crystal, space group, system, functional, remark, volume [Å³/atom], measured
Ti2HgZnO6, R3, uniaxial strain ε = -1.2% along [0001], PET-OMAD-S (machine-learned potential), -, 11.0, -
Ac4N2O3, C2/m, -, r²SCAN, -, 21.7, -
Nb2Hf2CN2, Imm2, -, HSE, -, 12.7, -
ThNBr, P4/nmm, -1.5% biaxial strain in the (001) plane, GGA-PBEsol, doubtful: it relaxed to a cell whose proportions differ from the given one's by over 8%, 20.8, -
Al3AsSb2, P3m1, P = 2 GPa, PET-OMat-S (machine-learned potential), -, 27.0, -
GeC2N4, Pn-3m, -, LDA, -, 22.8, -
GaSeCl, P21/m, -, PET-OMat-S+D3(BJ) (machine-learned potential), -, 26.0, -
Ti6O, P-31m, -, r²SCAN, -, 15.2, volume 15.43 Å³/atom (diffraction)
TlRb2PO4, I-42m, -, GGA-PBEsol, -, 19.3, -
Zn2CdZr, F-43m, -, r²SCAN, -, 17.8, -
Bi2PbSrCs2, P-4m2, -, SevenNet-l3i5 (machine-learned potential), doubtful: it relaxed to a cell whose proportions differ from the given one's by over 8%, 48.4, -
Ca4BiTe2Br, I4/mmm, at 2 GPa, MACE-MPA-0 (machine-learned potential), -, 31.0, -
GaSbSeTe2, Cm, -, r2SCAN+D3(BJ), -, 30.1, -
LaMg6Ca, P-6m2, -, PET-OMat-S (machine-learned potential), -, 27.1, -
AgLiSe, F-43m, -, HSE, -, 20.2, -
La2Mn2O3Te2, I4/mmm, -2.4% biaxial strain in the (100) plane, r²SCAN, -, 19.5, -
ordered Sr0.5Ca0.5F2, R-3m, -, PET-MAD-S 1.6 (machine-learned potential), -, 14.9, -
CaSr2BaO4, Cmmm, under biaxial strain of -1.6% in the (001) plane, PET-OMat-S (machine-learned potential), -, 17.4, -
AlB2P3, P3m1, -, r2SCAN+D3(BJ)-ATM, -, 14.3, -
HgRh2Nb, I4/mmm, under biaxial strain of +2% in the (001) plane, HSE12, -, 15.9, -
Sc4As3Te, Cmmm, -, MS1, -, 21.9, -
Cd5S3Te2, C2, -, PET-OMAD-S (machine-learned potential), -, 28.1, -
Al3GaPNAs2, Cm, -, GGA-PBEsol, -, 18.5, -
Pt2ZrS5Se, P3m1, -, HSE06+D3(BJ), -, 18.9, -